Simulation summary

Compound; Space group; Case; Method; Remark; Result; expt.
amorphous In-Ga-Zn oxide (In:Ga:Zn = 5:1:3); -; "In atom (bonded to 5 O; 2.56 Å from the defect) at interstitial H (charge +1; as a hydroxyl; nearest metals In at 2.5 Å, In at 2.6 Å, In at 2.7 Å, In at 2.7 Å and In at 3.0 Å)"; HSE06 on r²SCAN geometries; "such values missed their lab check, which had only other elements; a learned potential made the glass"; C_Q(¹¹⁵In) -383 MHz; -
quartz (silica); P3_221; C_O, charge +1, spin 1/2, about C1 symmetry, nucleus: C with 1 O at 1.38 Å and 2 Si at 1.84 to 1.85 Å, part of the defect and with the most spin; DD-PBE0 on HSE06 geometries; this charge is never the stable one; "carbon-13 contact hyperfine coupling 126 MHz; axial component b of the carbon-13 hyperfine tensor (A∥ = a + 2b) 69.0 MHz; Voronoi spin population of the atom 0.747 electrons"; -
elementary step CH3OH* + F* → CH3O* + HF* on Ir(111); -; -; RPBE//rev-vdW-DF2; "a lower minimum lies just before the saddle; the top lies below the separated reactants or products"; barrier height from the separately adsorbed reactants 0.18 eV; -
alpha-gallium oxide; R-3c; C_i; DD-RSH-CAM; this charge state isn't settled; "dNN(C–O) at q = +4 1.28 Å; dNN(C–O) at q = +2 1.42 Å; dNN(C–O) at q = -1 1.32 Å; dNN(C–O) at q = -2 1.41 Å"; -
Si2N2O; Cmc21; vacancy of O, net spin 1 μB at charge +1 and 0 μB at charge 0; DD-r²SCAN; one charge is never the lowest (negative U); "ε(+1/0) − Ev 1.99 eV; Ec − ε(+1/0) 6.06 eV"; -
Br⁻ production by DEA to gas-phase VO2Br with VO2 as the neutral fragment; -; -; B2GP-PLYP-D3(BJ)//ωB97X-D3(BJ); not checked against measurements; minimum energy thermochemically required for the reaction at 0 K 1.01 eV; -
reaction cyclo[C(CHC)CH(O)CHCCCH]* → cyclo[C(CH)CH(O)CHCCCH]* + C* on Ru(10-11); -; -; rev-vdW-DF2; -; "C···C distance in the TS, breaking bond 1.77 Å; magnitude of the imaginary frequency at the transition state in the rigid-slab approximation 240 1/cm; net Bader charge on the adsorbate in the activated complex -1.98 e; ZPE correction to the forward barrier -0.06 eV"; -
clean W(110) surface; -; "surface W atom (bonded to 10 W, and to Cl of the adsorbate; level with the adsorbate-free surface's top heavy atom; one of 7 alike) beside reacted WCl5 (split into Cl3W (on W) and 2 × Cl (on W)), adsorbate coverage of 0.88 per nm²"; PBEsol ΔSCF on r²SCAN+rVV10 geometries; "its lab check passed, but had no case like this; other products may be lower"; "W 4f7/2 BE (vs. EF, one-point calibration to experiment) 31.22 eV; W 4f7/2 core-level shift with respect to the substrate line -0.18 eV"; -
Cu2O(100) surface bearing 5.6 bridging OH groups per nm², representing the native oxide of copper; -; reaction O-H* + HfCl4 → O-HfCl3* + HCl, at a gas pressure of 10 Pa, in a 1.43 nm² simulation cell; transition-state theory on rev-vdW-DF2//r²SCAN+rVV10; "this method missed its lab check on sticking probabilities; with estimated vibrations"; "Arrhenius Ea of the reaction from the adsorbed state at 250 °C 0.76 eV; common logarithm of the forward reaction rate coefficient (per second, from the adsorbed state) at 250 °C 5.8; log10 of the rate constant of the reverse reaction in s⁻¹ at 250 °C 12.6; log10 of the reactive sticking coefficient at 250 °C -0.1"; -
iridium monosilicide; Pnma; (201) facet, outer planes as cut: Ir/Si/Si/Ir at depths of 0.0/0.4/0.7/1.1 Å, axes: 5.6 × 3.3 × 6.3 Å; RPBE//rev-vdW-DF2; not checked against measurements; work function φ 4.69 eV; IrSi (Pnma): work function = 5.08 eV (photoemission in UHV)
lateral Te divacancy within one Te sublayer of unsupported monolayer 2H-MoTe2; -; -; hybrid DFT (HSE06); not checked against measurements; "energy of formation when neutral, from solid tellurium 5.10 eV; E_f (q = 0, Mo-rich) 4.10 eV; E_f (q = 0, Te-rich) 5.10 eV"; -
gas-phase dissociative ionization e⁻ + GeH3(OSiMe3) → GeH2(OSiMe3)⁺ + H + 2 e⁻; -; -; r²SCAN-D4//ωB97X-D3(BJ); not checked against measurements; minimum energy thermochemically required for the reaction at 0 K 10.50 eV; -
the gas-phase dissociation Ta(NtBu)(OH) → Ta(OH) + NtBu; -; -; PBE0-D3(BJ)//ωB97X-D3(BJ); not checked against measurements; bond dissociation energy (BDE) at 0 K 6.08 eV; -
alpha-quartz GeO2; P3121; vacancy of Ge, charge -4; DFT (r2SCAN); "such values missed their lab check; an unsure alignment"; "initial-state shift in O 1s core-electron binding energy (ΔCEBE) from its perfect-crystal value, for a single atom 4.7 Å from the defect center -2.60 eV; initial-state O 1s core-level binding-energy shift relative to the perfect crystal (single atom 4.8 Å from the defect center, lower value of the 2 inequivalent sites at that distance) -2.67 eV; initial-state ΔEB(O 1s) w.r.t. perfect crystal (one atom at r = 4.8 Å from defect center, higher-valued of 2 site types at this r) -2.38 eV; initial-state O 1s core-level binding-energy shift relative to the perfect crystal (single atom 6.1 Å from the defect center, lower value of the 2 inequivalent sites at that distance) -2.57 eV; initial-state ΔEB(O 1s) w.r.t. perfect crystal (one atom at r = 6.1 Å from defect center, higher-valued of 2 site types at this r) -2.50 eV"; -
titanium aluminide; P4/mmm; O at a vacancy trap on the Al sublattice, O coordinated by 1 Al and 4 Ti, one Ti displaced from its site onto the Al sublattice, vacancy formation energy included, O from H2O with H2 as by-product, removed Al referenced to elemental Al; RPBE on rescaled r²SCAN geometries; "not checked against measurements; run without spin, though r2SCAN would give the crystal moments"; "solution energy E_sol excluding zero-point energy 0.66 eV; solution energy with zero-point vibrational energy (ZPVE) evaluated at the r2SCAN level 0.45 eV"; -
amorphous InGaZnO4 (cooled at 3 K/ps); -; "O atom (bonded to 2 In and 2 Zn; 3.09 Å from the defect) at an O vacancy (charge 0; the missing O was bonded to 2 In and 1 Ga; nearest metals Ga at 1.5 Å, In at 1.8 Å, In at 2.4 Å, Zn at 3.2 Å and Zn at 3.2 Å)"; DFT (r2SCAN); "such values missed their lab check; a learned potential made the glass"; "C_Q(¹⁷O) 2.52 MHz; electric-field-gradient (EFG) asymmetry η 0.17"; -